DFT results

Hf2GaC [P63/mmc]
functional: r2SCAN meta-GGA
shear modulus: 110 GPa
Young's modulus: 265 GPa

platinum monosilicide (PtSi) [I4/mcm]
functional: a learned potential, on a structure that the potential relaxed and DFT didn't
volume by a learned potential, on a structure that it relaxed and DFT didn't: 19.51 Å³ per atom
formation energy by a learned potential, on a structure that it relaxed and DFT didn't: -0.295 eV per atom
energy above rivals by a learned potential, on a structure that it relaxed and DFT didn't: 353 meV per atom
observed: PtSi (Pnma): volume 14.95 Å³/atom (diffraction), formation enthalpy -120 kJ/mol, or -0.62 eV/atom (298.15 K)